DFT results

1. Pb2GeSe3 (P-3m1), [0001]–[1-100] shear strain: +1.2%: r²SCAN theoretical direct band gap 0.266 eV
2. BaCaTiSnO6 (I-4): SevenNet-0 (machine-learned potential) formation energy per atom -2.7 eV atom⁻¹
3. KScSn2O6 (Pmm2), under biaxial strain of -0.75% in the (010) plane: PBE (remark: doubtful) directionally averaged hole effective mass (harmonic mean) 3.008 mₑ
4. Sr2HfTiO6 (P4/mmm): PBE (remark: doubtful: it includes the strain energy of another functional's geometry) formation energy per atom -3.2 eV atom⁻¹
5. In2GaSb3 (P-3m1): PBEsol theoretical energy band gap 0.0 eV
6. HfNb3Al2C2 (P3m1): r2SCAN+rVV10 (remark: doubtful: it includes the strain energy of another functional's geometry) formation energy per atom -0.7 eV atom⁻¹
7. Mg6InSn (P4/mmm): SevenNet-0 (machine-learned potential) (remark: without LO-TO splitting) highest optical phonon frequency at Γ 205 cm⁻¹
8. ordered NiGe0.5Si0.5 (P21): PBE electronic density of states near the Fermi level (within about 0.2 eV) 0.360 states/eV per atom
9. Co2Cu (P-3m1): PBE electronic density of states near the Fermi level (within about 0.4 eV) 0.863 states/eV per atom, DOS spin polarization near EF -58.43 %, highest spin magnetic moment among all atomic sites 1.673 μ_B
10. 2H-CuInO2 (P63/mmc): SevenNet-0 (machine-learned potential) mean atomic volume 14 Å³ per atom; vs measured: CuInO2 (R-3m): volume = 13.60 Å³/atom (diffraction)
11. Ca3Ag3PBi2 (P-6): r2SCAN+D3(BJ) (remark: without LO-TO splitting) highest optical phonon frequency at Γ 245 cm⁻¹
12. TlPO3 (P-421c), uniaxial [001] strain of +0.5%: SevenNet-l3i5 (machine-learned potential) mean atomic volume 17 Å³ per atom